First-principles data

Cs₂NaTaTe₂Se₂ (space group C2) | DFT (r2SCAN) | computed Eg 2.0 eV
In₄BAs₄Sb (space group R3m) | r²SCAN+D4 | formation enthalpy 0.0 eV per atom
Rh₂In₂Sn (space group P3̄m1), biaxial ε∥ = -1.5%, (0001) plane | DFT (r2SCAN) | out-of-plane strain ε⊥ for the (0001) orientation 1.331 %
HgSiSe (space group Pmn21) | DFT-PBEsol | formation enthalpy 0.0 eV per atom
InAl4Sb4As (space group Cm) | DFT-PBEsol | harmonic mean of the directional hole effective masses 0.156 m_e | polycrystalline shear modulus in the Voigt-Reuss-Hill approximation 28.54 GPa | Young's modulus (Voigt–Reuss–Hill average) 72.81 GPa | Poisson's ratio (Hill) 0.275 | Vickers hardness HV from an empirical formula 4.310 GPa
MgCu₂S₂ (space group P3̄m1) | PET-OMAD-S (machine-learned potential) | atomic volume 15 Å³ per atom
Hf₃C₂N (space group P3̄m1), +1.8% shear, axes [0001] and [11̄00] | vdW-DF-C09 | near-Fermi-level density of states (DOS, window half-width ≈ 0.2 eV) 0.159 states/eV per atom | E_strained − E_unstrained 2.626 meV/atom | shearing stress 3.864 GPa
SnSTe (space group I2₁2₁2₁) | DFT (r2SCAN) (remark: without LO-TO splitting) | highest Γ-point phonon frequency 324 1/cm
GdAlO₃ (space group R3̄c) | PBEsol+SOC | net magnetic moment μ 1.4 Bohr magnetons per atom
Ag₂InGaSeTe₃ (space group P1), at p = 2 GPa | hybrid DFT (HSE06) | longest Ga bond length in the first coordination shell 2.614 Å | change in cell volume -4.039 %
ZrSe₂ (space group R3̄m), at the lattice parameters of ZrS₂ | optB88-vdW | computed Eg 0.0 eV [experiment: unstrained ZrSe2 (P-3m1): band gap = 1.18 eV]
S (space group Cmcm) | HSE06+D3 | atomic volume 26 Å³ per atom [experiment: S (Fddd): volume = 25.78 Å³/atom (diffraction)]
BaMoSbO₆ (space group P312) | hybrid DFT (HSE06) | near-Fermi-level density of states (DOS, window half-width ≈ 0.2 eV) 0.238 states/eV per atom
Cd₂Zn₂TeS₃ (space group Cm) | DFT-PBEsol (remark: doubtful) | harmonic mean of the directional hole effective masses 0.213 m_e
ThCr2Si2-type BaRu₂As₂ | PET-OMAD-S (machine-learned potential) (remark: without LO-TO splitting) | highest Γ-point phonon frequency 277 1/cm
CuIn (space group P6₃/mmc) | DFT-PBEsol | atomic volume 18 Å³ per atom
MgPb₃Sn₂Se₆ (space group P3m1), +5.4% shear, axes [112̄0] and [11̄00] | PET-OMAD-S (machine-learned potential) | lowest Γ-point phonon frequency excluding acoustic modes (imaginary reported as negative) 25.90 1/cm
Sr₂ZnO₃ (space group Immm) | hybrid DFT (HSE06) | atomic volume 15 Å³ per atom
YFClI (space group R3m) | rVV10 (remark: doubtful) | harmonic mean of the directional hole effective masses 0.655 m_e
CsRbAu2O4 (space group Amm2) | DFT (r2SCAN) | atomic volume 23 Å³ per atom
La6MoO12 (space group R-3), +0.75% biaxial strain in the (10-10) plane | hybrid DFT (HSE06) | computed Eg 3.7 eV
hcp Ru (space group P63/mmc), +1.5% uniaxial strain along [0001] | GFN1-xTB (tight binding) | atomic volume 14 Å³ per atom [experiment: unstrained Ru (P63/mmc): volume = 13.57 Å³/atom (diffraction)]
K2AlF5 (space group P4/mmm) | hybrid DFT (HSE06) | formation enthalpy -3.4 eV per atom
Ti3Mo2Pd (space group P4/mmm) | WC (remark: doubtful: it includes the strain energy of another functional's geometry) | formation enthalpy -0.3 eV per atom
TiVN (space group P4/nmm) | HISS (remark: without LO-TO splitting) | highest Γ-point phonon frequency 646 1/cm
6H hexagonal perovskite Ba₃SrTa₂O₉ | DFT (LDA) (remark: doubtful: it includes the strain energy of another functional's geometry) | formation enthalpy -3.3 eV per atom
CdSnZn₂Te₄ (space group I4̄), under uniaxial strain of +1.5% in the [001] direction | DFT (r2SCAN) | lowest Γ-point phonon frequency excluding acoustic modes (imaginary reported as negative) 28.06 1/cm
Ga6ScAlO12 (space group R-3) | GFN1-xTB (tight binding) | θD from elastic constants 353.9 K
RhNiSb (space group P4/nmm) | r²SCAN+rVV10 | atomic volume 15 Å³ per atom
Rb₃TlCl₄ (space group I4/mmm), biaxial ε∥ = +3%, (100) plane | rev-vdW-DF2 | computed Eg 3.8 eV
NbPdAl (space group P6₃/mmc) | mBEEF | formation enthalpy -0.6 eV per atom
Li2CaOS (space group P4/mmm) | DFT-PBEsol | formation enthalpy -2.0 eV per atom